First-principles data

hybrid DFT (HSE06) gives Bi2HfO4Se (space group P4/mmm, tetragonal) a calculated band gap of 1.57 eV.

hybrid DFT (HSE06) predicts that HfClF3 (space group C2/m, monoclinic) has a calculated band gap of 5.76 eV.

r2SCAN+rVV10 predicts that BeSbF5 (space group P21, monoclinic) has a calculated band gap of 5.68 eV.

DFT (r2SCAN) predicts that PbO2 (space group Pnma, orthorhombic) has a calculated band gap of 0.26 eV. In the lab, PbO2 (β, P42/mnm) shows an optical gap of 1.7 eV.

hybrid DFT (HSE06) predicts that NaCaYF6 (space group P3) has a calculated band gap of 10.07 eV.

r2SCAN+D4 predicts that TaSbO3 (space group P-1, triclinic) has a calculated band gap of 1.57 eV.

DD-r2SCANH with spin-orbit coupling gives Sn4SF6 (space group R3) a calculated band gap of 4.04 eV.

DFT-PBE gives Eu2PI2 (space group P-3m1, trigonal) a calculated band gap of 0.00 eV.

DFT (r2SCAN) predicts that Rb4CuO4 (space group C2/m, monoclinic) has a calculated band gap of 0.45 eV.

r2SCANh gives RbLi3TiS4 (space group R3m, rhombohedral) a calculated band gap of 3.87 eV.

DFT (r2SCAN) predicts that Ba2As (space group P-3m1, trigonal) has a calculated band gap of 0.00 eV.

GW (G0W0 from r2SCAN) gives Cd3AsI3 (space group Cm, monoclinic) (start: r²SCAN) a calculated band gap of 1.95 eV.

HSEsol predicts that RbCuZn3S4 (space group R3m, rhombohedral) has a calculated band gap of 1.36 eV.

r2SCANh predicts that Na2GeO3 (space group C2/m, monoclinic) has a calculated band gap of 5.01 eV.

DFT-PBE gives Mn3CoN (space group P-4m2) a calculated band gap of 0.00 eV.

r2SCAN+U predicts that LiAu2CrF6 (space group Fm-3m, cubic) has a calculated band gap of 0.43 eV.

DD-RSH-CAM with spin-orbit coupling predicts that thiogallate-type CdAl2S4 has a calculated band gap of 4.82 eV. In the lab, it shows a band gap of 3.82 eV (single crystal, 295 K, transmittance and reflectance).

DFT-PBE gives TbMgAg (space group P-62m) (remark: 4f levels left out) a calculated band gap of 0.00 eV.

PBE0 predicts that BeCO3 (space group Ama2, orthorhombic) has a calculated band gap of 8.68 eV.

DFT-PBE predicts that SrNiF6 (space group R-3m, rhombohedral) has a calculated band gap of 1.38 eV.

hybrid DFT (HSE06) predicts that MnS (space group P63/mmc, hexagonal) has a calculated band gap of 2.21 eV.

DFT (r2SCAN) gives LiAlO2 (space group I-42d) a calculated band gap of 5.91 eV.

hybrid DFT (HSE06) gives Na5CuO2S (space group P4/mmm, tetragonal) a calculated band gap of 3.13 eV.

hybrid DFT (HSE06) predicts that LiBiO2 (space group P4mm, tetragonal) has a calculated band gap of 2.30 eV.